DFT results

crystal & symmetry & system & theory & result & measured \\
\hline
ScCuOTe & Pmm2 & - & DFT (PBEsol) & a-axis length 3.858 Å; b lattice parameter 4.070 Å; c-axis lattice parameter 4.508 Å; crystal density 5.914 g/cm^3; nearest-neighbor distance averaged over all atoms 2.180 Å; shortest Te nearest-neighbour distance 2.526 Å & - \\
CsI & P63/mmc & at 1 GPa & DFT (PBE) & a-axis length 5.216 Å; c-axis lattice parameter 9.351 Å; crystal density 3.916 g/cm^3; nearest-neighbor distance averaged over all atoms 3.812 Å; mean distance between the cesium site and the 6 closest atoms 3.812 Å & CsI (cubic, Pm-3m) at ambient pressure: density = 4.51 g/cm³ (298 K) \\
In2GeSiO7 & Cm & under biaxial strain of -1% in the (010) plane & DFT (PBEsol) & a-axis length 6.524 Å; b lattice parameter 8.869 Å; c-axis lattice parameter 4.797 Å; crystal density 5.410 g/cm^3; nearest-neighbor distance averaged over all atoms 1.761 Å; shortest O nearest-neighbour distance 1.606 Å & - \\
Mn6GaSn & P-6m2 & -0.8% uniaxial strain along [0001] & DFT (PBEsol) & a-axis length 5.241 Å; c-axis lattice parameter 4.134 Å; crystal density 8.747 g/cm^3; nearest-neighbor distance averaged over all atoms 2.464 Å; shortest Ga nearest-neighbour distance 2.591 Å; distance from gallium to the furthest atom in its first coordination sphere 2.626 Å & - \\
Ni2Cu3Al3 & P4mm & - & DFT (PBEsol) & a-axis length 3.059 Å; c-axis lattice parameter 10.47 Å; crystal density 6.594 g/cm^3; nearest-neighbor distance averaged over all atoms 2.464 Å; shortest Al nearest-neighbour distance 2.407 Å; distance from aluminum to the furthest atom in its first coordination sphere 3.059 Å & - \\
PtNiSi2 & Pmc2_1 & - & DFT (PBE) & a-axis length 3.467 Å; b lattice parameter 5.864 Å; c-axis lattice parameter 5.417 Å; crystal density 9.345 g/cm^3; nearest-neighbor distance averaged over all atoms 2.337 Å & - \\
NaCaLaI6 & P312 & - & DFT (PBE) & a-axis length 7.941 Å; c-axis lattice parameter 7.171 Å; crystal density 4.085 g/cm^3; nearest-neighbor distance averaged over all atoms 3.189 Å & - \\
4H-SiC & P63mc & at 5 GPa & DFT (PBE) & a-axis length 3.071 Å; c-axis lattice parameter 10.05 Å; crystal density 3.244 g/cm^3; nearest-neighbor distance averaged over all atoms 1.880 Å; shortest C nearest-neighbour distance 1.879 Å; distance from carbon to the furthest atom in its first coordination sphere 1.890 Å & SiC (4-layer polytype, P63mc) at ambient pressure: density = 3.2 g/cm³ (ceramic, sintered, mixed 4H/6H, powder with 1.69 wt% O); SiC (4H, P63mc) at ambient pressure: a = 3.081, c = 10.085 Å \\
K2MoCl3Br3 & R3m & -0.75% uniaxial strain along [0001] & DFT (PBE) & a-axis length 7.341 Å; c-axis lattice parameter 17.62 Å; crystal density 3.151 g/cm^3; nearest-neighbor distance averaged over all atoms 2.714 Å; shortest K nearest-neighbour distance 3.591 Å; distance from potassium to the furthest atom in its first coordination sphere 3.674 Å & - \\
siderite (FeCO3) & R-3c & no spin & DFT (PBEsol) & a-axis length 4.465 Å; c-axis lattice parameter 13.83 Å; crystal density 4.836 g/cm^3; nearest-neighbor distance averaged over all atoms 1.430 Å & FeCO3 (siderite, R-3c): density = 3.96 g/cm³ (pure FeCO3); FeCO3 (siderite, calcite type, R-3c): a = 4.689, c = 15.373 Å \\
Hf2Zr3TiN6 & Cm & under biaxial strain of +0.5% in the (001) plane & DFT (PBEsol) & a-axis length 10.58 Å; b lattice parameter 3.184 Å; c-axis lattice parameter 8.973 Å; crystal density 9.289 g/cm^3; nearest-neighbor distance averaged over all atoms 2.212 Å; shortest N nearest-neighbour distance 2.184 Å & - \\
Ba3Co4Ge16 & I4/mmm & - & DFT (PBE) & a-axis length 6.411 Å; c-axis lattice parameter 22.46 Å & - \\
Pb7S4Se3 & R-3m & R-3m order with 29% unlike pairs & DFT (PBEsol) & a-axis length 4.230 Å; c-axis lattice parameter 72.52 Å; crystal density 8.050 g/cm^3; nearest-neighbor distance averaged over all atoms 2.979 Å & - \\
TaNbSe5 & Cm & -1.5% uniaxial strain along [001] & DFT (PBE) & a-axis length 10.15 Å; b lattice parameter 8.634 Å; c-axis lattice parameter 6.592 Å; crystal density 5.056 g/cm^3; nearest-neighbor distance averaged over all atoms 2.401 Å; shortest Ta nearest-neighbour distance 2.357 Å & - \\
MgZnO2 & Fmm2 & - & DFT (PBEsol) & a-axis length 6.449 Å; b lattice parameter 12.88 Å; c-axis lattice parameter 9.139 Å; crystal density 4.260 g/cm^3; nearest-neighbor distance averaged over all atoms 1.971 Å; min. NN distance for Zn 1.976 Å & - \\
Sn2OF2 & C2/m & -2.25% uniaxial strain parallel to [001] & rev-vdW-DF2 & a-axis length 9.336 Å; b lattice parameter 7.939 Å; c-axis lattice parameter 5.063 Å; crystal density 5.205 g/cm^3; nearest-neighbor distance averaged over all atoms 2.133 Å; shortest O nearest-neighbour distance 2.076 Å & Sn2OF2 (C2/m): a = 9.296, b = 8.076, c = 5.074 Å (diffraction structure determination, on the paper's own axes); unstrained Sn2OF2 (C2/m): density = 5.11 g/cm³ (single crystal, measured density) \\